| formula | symmetry | case | functional | result | experimental value |
|---|---|---|---|---|---|
| rock-salt LuN | - | - | OFR2 | lattice constant a 4.715 Å | a = 4.766 Å (rock-salt) |
| C15 Pt2Tm | - | - | PET-OMat (a learned potential that was trained on PBE), at its own relaxed structure and not DFT's | volume 18.6 Å³ per atom | volume = 17.97 Å³/atom (diffraction) |
| jalpaite CuAg3S2 | - | on the r2SCAN structure | B3LYP | calculated least direct gap 1.28 eV | band gap = 1.05 eV (tetragonal, 298 K, direct, approximate value) |
| Ga4Pb4GeS12 | P-421c | - | rVV10 | lattice constant a 12.882 Å; lattice constant c 6.141 Å | a = 12.673, c = 6.128 Å (293 K, diffraction) |
| LiBaB9O15 | R-3c | - | r²SCAN | calculated least direct gap 6.23 eV | - |
| Rb2Zn3Se4O12 | P21/c | - | r2SCAN0 | lattice constant a 14.031 Å; lattice constant b 7.056 Å; lattice constant c 14.881 Å; cell angle β 95.21 degrees | - |
| Hg3Tl2Te4 | C2/c | on the r2SCAN+rVV10 structure | HISS | calculated band gap 1.57 eV | optical gap = 0.9 eV (at an unstated temperature) |
| Ag2PdO2 | Immm | - | LAK | volume 14.7 Å³ per atom | volume = 13.56 Å³/atom (diffraction) |